Compound, Space group, Case, observed, Method, Remark, Calculated smallest valence-to-conduction band gap at the same k-point [eV]
Cd2I3Cl, R-3m, -0.8% biaxial strain in the (0001) plane, -, PBE+D3(BJ), -, 1.870
Pb2HfTiO6, "Fm-3m, no. 225", "(001) biaxial strain, ε = +2.25%", -, PBEsol0, "doubtful: the step to a band edge, which was taken from another method's bands, may not hold here", 4.432
half-Heusler LuNiBi, "F-43m, no. 216", cell parameters taken from MgNiBi, -, DFT (PBE), doubtful: the gap is so narrow that the bands may be crossed or inverted, 0.463
InPS4, "I-4, no. 82", -, band gap 3.44 eV, RPBE, -, 2.525
wurtzite boron nitride, -, -, "BN (hexagonal (h-BN), P63/mmc): smallest direct gap 6.45 eV (film, doped, 300 K, photocurrent excitation spectroscopy)", HSE06 hybrid DFT, -, 9.885
WMoO6, P4mm, +1.6% uniaxial strain along [100], -, GLLB-SC, -, 1.480
In2Ga2SSe3, "P3m1, no. 156", -, -, GW (G0W0 from PBE), -, 1.015
TaVO5, Pm, on the lattice of TaNbO5, -, DFT (PBEsol), -, 0.954
Sn2Pt2S7Se, "Cm, no. 8", -3% [010] uniaxial strain, -, HSE06@PBE, -, 1.611
Mg4Se3S, "Pm-3m, no. 221", +2.4% shear deformation between [001] and [110], -, GW (G0W0 from PBE), -, 2.855
NaLiAsPN4, "I-4, no. 82", -0.75% [001] uniaxial strain, -, HSE06@PBE, -, 5.964
CuSbS2O8, "Pm, no. 6", -, -, HSE06 hybrid DFT, "doubtful: the step to a band edge, which was taken from another method's bands, may not hold here", 1.711
In2AlSbAs2, Imm2, on the lattice of In2GaSbAs2, -, HSE06 hybrid DFT, -, 1.006
Al3P2As, "P3m1, no. 156", "(0001) biaxial strain, ε = -1.2%", -, DFT (PBE), -, 2.452
rutile germanium oxide, "P42/mnm, no. 136", at p = 12 GPa, "GeO2 (rutile, P42/mnm) at ambient pressure: band gap 4.68 eV", DFT-LDA, -, 2.447
B2SbAs, "R3m, no. 160", -, -, r2SCAN meta-GGA, -, 1.272
sodium orthostannate, "P-1, no. 2", -1% [001] uniaxial strain, -, DFT (PBE), -, 2.134
Mo2Se3Te, "P3m1, no. 156", -, "Mo2Se3Te (alloy, P63/mmc): optical gap 1.42 eV (1 layer, photoluminescence peak)", GW (G0W0 from LDA), -, 1.453
W2SeTe3, "P3m1, no. 156", -1.2% [11-20] uniaxial strain, -, PBE0, -, 2.069
B20 CoSi, P213, +1% biaxial strain in the (001) plane, -, PBEsol0, -, 0.802
Hf4Se3S5, "P3m1, no. 156", -, -, HSE06 hybrid DFT, -, 1.500
BaCaF4, "P4/mmm, no. 123", "(001) in-plane biaxial strain of +3%, no out-of-plane cell relaxation", -, HSE06@PBE, -, 8.415
CdI2-type hafnium(IV) sulfide, -, "(0001) biaxial strain, ε = -1.5%", -, PBE+D3(BJ), -, 1.721
gallium mononitride, -, at p = 9 GPa, "GaN (hexagonal, P63mc) at ambient pressure: band gap 3.4 eV", PBE0@PBE, -, 3.967